{"compound": "ordered Au3Sn0.5Ge0.5", "space_group": "Pmm2, No. 25", "method": "DFT-r2SCAN", "heat of formation [eV/atom]": 0.1}
{"compound": "CuAl", "space_group": "Pm-3m, No. 221", "method": "RPBE", "electronic DOS in a window of about ±0.2 eV centered on the Fermi energy [states/eV per atom]": 0.357, "average Fermi velocity [10⁵ m/s]": 9.183}
{"compound": "PdNi", "space_group": "Pm-3m", "method": "MEAM (force field)", "total energy with respect to the C2/m structure [meV/atom]": 267.6}
{"compound": "SrAl2SnO6", "space_group": "I-42m, No. 121", "method": "MACE-MPA-0+D3(BJ) (machine-learned potential)", "minimum optical phonon frequency ω_min at the Γ point (imaginary modes negative) [1/cm]": -247.8}
{"compound": "SrTiO3", "space_group": "P4mm, No. 99", "method": "MACE-MPA-0 (machine-learned potential)", "atomic volume [Å³ per atom]": 12, "experiment": "SrTiO3 (Pm-3m): volume = 11.85 Å³/atom (diffraction)"}
{"compound": "Ag2CuIn3Sn2", "space_group": "Pm, No. 6", "method": "DFT-r2SCAN", "heat of formation [eV/atom]": 0.1}
{"compound": "Cs2ZrWCl6", "space_group": "P-3m1", "method": "MACE-MPA-0 (machine-learned potential)", "remark": "doubtful: it relaxed to a cell whose proportions differ from the given one's by over 8%", "atomic volume [Å³ per atom]": 29}
{"compound": "BaAlGeH", "space_group": "P3m1, No. 156", "system": "-1.5% uniaxial deformation along [0001]", "method": "DFT-PBEsol", "avg. transverse strain εT [%]": 0.252}
{"compound": "Pt2Ge", "space_group": "P63/mmc", "method": "revTPSS", "electronic DOS in a window of about ±0.2 eV centered on the Fermi energy [states/eV per atom]": 0.506}
{"compound": "GaAlO3", "space_group": "Pm-3m, No. 221", "method": "DFT-PBEsol", "atomic volume [Å³ per atom]": 10}
{"compound": "Ba2SI2", "space_group": "Ibam, No. 72", "system": "+1.5% uniaxial deformation along [010]", "method": "DFT-PBE", "atomic volume [Å³ per atom]": 46}
{"compound": "Mg3Zn4O7", "space_group": "R3m, No. 160", "system": "R3m site ordering, fraction of unlike pairs = 29%", "method": "MACE-MPA-0 (machine-learned potential)", "remark": "without LO-TO splitting", "maximum zone-center phonon frequency (no LO-TO splitting) [1/cm]": 573}
{"compound": "ordered Sb2Se1.5Te1.5", "system": "2D sheet, ε_biax = +1.5% in plane", "method": "DFT-PBE", "average nearest-neighbor distance ⟨dNN⟩ [Å]": 2.910, "distance between the outermost atomic planes [Å]": 7.483, "minimum first-shell distance around Te [Å]": 3.010, "d_max from Te to its first coordination shell [Å]": 3.155}
{"compound": "ordered Zr1.5Ti1.5InC", "space_group": "P-4m2, No. 115", "system": "(001) in-plane biaxial strain of +2.25%", "method": "DFT-PBE", "atomic volume [Å³ per atom]": 18}
{"compound": "cubic perovskite YAlO3", "method": "DFT-PBEsol", "hole effective mass (harmonic mean over directions) [mₑ]": 0.723}
{"compound": "Sn3S2Se4", "space_group": "R3, No. 146", "method": "DFT (LDA)", "average electron effective mass [mₑ]": 0.28}